Simulation summary

HSE06 run on chalcopyrite SnZnP2, uniaxial strain ε = +1.6% along [001] finished: lattice constant a = 5.640 Å, lattice constant c = 11.53 Å, density = 4.457 g/cm³, mean distance to the nearest neighbour = 2.433 Å, shortest distance from Zn to its first shell of neighbours = 2.404 Å, longest distance from Zn to its first shell of neighbours = 2.404 Å [experimental value: unstrained SnZnP2 (I-42d): a = 5.65, c = 11.3 Å; unstrained SnZnP2 (chalcopyrite, I-42d): density = 4.53 g/cm³ (from lattice constants)]
PET-MAD-S 1.6 (machine-learned potential) run on W3Nb2Zr [P4/mmm] finished: bulk modulus = 162 GPa
SCAN0 run on ordered Ga0.75Al0.25N [Cm] finished: calculated smallest direct gap = 2.569 eV [experimental value: Ga0.75Al0.25N (alloy, P63mc): band gap = 3.95 eV (film, 106 nm, 300 K, spectroscopic ellipsometry)]
HSE06 run on MnNi7 [Fm-3m], -2.25% biaxial strain in the (001) plane (remark: doubtful: the cells may be in different spin or electronic states, so their differences needn't come from the stated change) finished: net magnetic moment = 1.14 μB per atom
PET-OMat-S (machine-learned potential) run on ordered In0.2Ga0.8P [I-4m2] finished: volume = 21.9 Å³ per atom
r²SCAN run on Cu4NbIn [F-43m] finished: lowest optical phonon at the zone centre (negative if imaginary) = 96.37 cm⁻¹
HSE06 run on Ni5Ta [F-43m], uniaxial strain ε = +2.4% along [111] finished: density of states within about 0.2 eV of the Fermi level = 0.451 states/eV per atom, energy relative to the unstrained cell = 4.612 meV/atom, uniaxial stress, positive in tension = 6.132 GPa
PBEsol+D3(BJ) run on PbCl4 [I-42m] finished: volume = 27.9 Å³ per atom [experimental value: PbCl4 (C2/c): volume = 30.40 Å³/atom (150 K, diffraction)]
PBEsol run on SrP3 [C2/m] (remark: without LO-TO splitting) finished: highest zone-center phonon frequency = 450 cm⁻¹
HSE06 run on Ba4SeS2Te [Pmmm] finished: calculated smallest direct gap = 2.668 eV
r²SCAN+SOC run on InCuFeTi [F-43m] (remark: not the ground state; doubtful) finished: net magnetic moment = 0.37 μB per atom
PET-OMat-S (machine-learned potential) run on Sn2Ru [I4/mcm], biaxially strained by -0.8% in the (100) plane finished: lowest optical phonon at the zone centre (negative if imaginary) = 74.24 cm⁻¹
r²SCAN run on ScBa2O3 [Immm], uniaxial strain ε = +0.75% along [001] finished: volume = 18.5 Å³ per atom
r²SCAN run on Fe4Mo [Fmmm] (remark: doubtful) finished: volume = 12.4 Å³ per atom
LDA run on Ba4SbTe2I [I4/mmm], at the lattice parameters of Ba4SbTe2Br finished: calculated smallest direct gap = 0.287 eV
PBEsol+DMFT run on SnNiF6 [R-3], under an applied pressure of 5 GPa finished: largest lasting moment of a d shell in the paramagnet = 1.926 μB, largest instantaneous moment of a d shell = 1.945 μB
PBEsol run on Sc2Ni5RhB4 [Cmmm] finished: density of states within about 0.4 eV of the Fermi level = 0.527 states/eV per atom, shear modulus (Hill average) = 123.5 GPa, Young's modulus (Hill average) = 313.0 GPa, highest zone-centre vibration of the computed cell = 716.8 cm⁻¹, Poisson's ratio (Hill average) = 0.267, longitudinal speed of sound in a polycrystal = 7.494 km/s
HSE06 run on Ni3In [P63/mmc] (remark: doubtful) finished: volume = 13.2 Å³ per atom
mBEEF run on Ti4CP2N [P-3m1] finished: volume = 12.2 Å³ per atom
HSE06+BSE run on AlN [F-43m], +2.4% shear strain between [001] and [110] finished: refractive index at 589 nm with excitons = 2.275 [experimental value: unstrained AlN (P63mc): refractive index = 2.1]
AM05+SOC run on Al3Pt2 [I4/mmm], at the lattice parameters of Co2Al3 finished: density of states within about 0.2 eV of the Fermi level = 0.210 states/eV per atom
PBEsol run on AlCuPtZr [F-43m] finished: bulk modulus = 169 GPa
PBEsol run on ScYCTe [P-3m1] finished: elastic constant C33 = 182.8 GPa, elastic constant C44 = 73.72 GPa, Poisson's ratio (Hill average) = 0.249, longitudinal speed of sound in a polycrystal = 5.577 km/s, transverse speed of sound in a polycrystal = 3.222 km/s, elastic Debye temperature = 395.1 K
r²SCAN+D3(BJ)+SOC run on Zn2Mg2SSe3 [R3m] finished: volume = 23.2 Å³ per atom
HISS run on CaBa2SbBr2Cl [P4/mmm] finished: lowest optical phonon at the zone centre (negative if imaginary) = -62.77 cm⁻¹
SCAN run on PbSrBa2S4 [P2/m] finished: volume = 30.0 Å³ per atom
PET-MAD-S 1.6 (machine-learned potential) run on InGa2AlP4 [P-42m] finished: volume = 21.6 Å³ per atom
HSE06 run on CrB-type VB finished: density of states within about 0.2 eV of the Fermi level = 0.222 states/eV per atom, mean Fermi velocity = 4.708 10⁵ m/s
LDA run on PtTi2 [I4/mmm] finished: volume = 15.1 Å³ per atom
PBEsol run on TeO2 [Fdd2], +3% biaxial strain in the (001) plane finished: energy relative to the unstrained cell = 9.141 meV/atom, mean in-plane stress, positive in tension = 3.046 GPa
OFR2 run on WTaNbRu3 [P4mm] finished: density of states within about 0.2 eV of the Fermi level = 0.838 states/eV per atom
PET-MAD-S 1.6 (machine-learned potential) run on MgCaCs2Sb2 [P-4m2] finished: volume = 39.8 Å³ per atom